According to DFT-r2SCAN, CdZn2SeTe2 (I-4m2) has a formation energy of -0.61 eV per atom.
At the DFT-r2SCAN level, ordered Hf0.5Ti1.5MoPt (No. 107) (+1.2% biaxial strain parallel to (110)) (remark: without LO-TO splitting) shows a highest zone-center phonon frequency of 289 cm⁻¹.
At the DFT-r2SCAN level, Cd3Hg3S2Se4 (No. 1) shows a mean distance from Hg to its 4 nearest neighbours of 2.647 Å.
At the DFT-HSE06 level, MgScCu2 (No. 225) (-2% biaxial strain parallel to (111)) shows a lowest optical phonon at the zone centre (negative if imaginary) of 86.15 cm⁻¹.
At the DFT-r2SCAN level, HfTaAsP (P-6m2) shows a formation energy of -0.97 eV per atom.
According to DFT-HSE06, Ag4Ni (No. 69) has a calculated band gap of 0.00 eV.
At the DFT-HSE06 level, Mg2NbAg3 (No. 123) (keeping the Mg2NbPd3 lattice) shows a calculated band gap of 0.00 eV.
According to GAM, Zr2CuP (Amm2) has a volume of 16.8 Å³ per atom.
According to EAM (force field), B2 AuMg (+2.25% biaxial strain parallel to (001)) has a lowest optical phonon at the zone centre (negative if imaginary) of 240.1 cm⁻¹.
According to DFT-PBEsol, Sr2Fe2OSe2F2 (No. 139) has a largest spin moment on one atom of 3.186 μB.
At the DFT-HSE06 level, IrCuAl2 (No. 187) (keeping the NiCuAl2 lattice) (remark: without LO-TO splitting) shows a highest zone-center phonon frequency of 389 cm⁻¹.
At the DFT-PBEsol level, Eu4SSe2Te (Cmmm) shows a longitudinal speed of sound in a polycrystal of 3.680 km/s, a transverse speed of sound in a polycrystal of 2.220 km/s and an elastic Debye temperature of 243.0 K.
According to DFT-PBEsol, ordered Cd0.5Mg0.5S (No. 31) ([001] axis strained uniaxially by +1.2%) has a static dielectric constant of 8.0.
At the DFT-PBEsol level, Pb4HgSTe4 (R-3m) (remark: doubtful: the gap is so narrow that the bands may be crossed or inverted) shows a calculated band gap of 0.09 eV.
At the PET-OMAD-S (machine-learned potential) level, ordered Ga0.75Al0.25Sb (No. 156) shows a formation energy of -0.12 eV per atom.
At the DFT (LDA) level, AgAlS2 (No. 156) (+1.5% biaxial strain parallel to (11-20)) shows a volume of 17.9 Å³ per atom. Measurements on unstrained AgAlS2 (P3m1) find a volume of 18.14 Å³/atom (diffraction).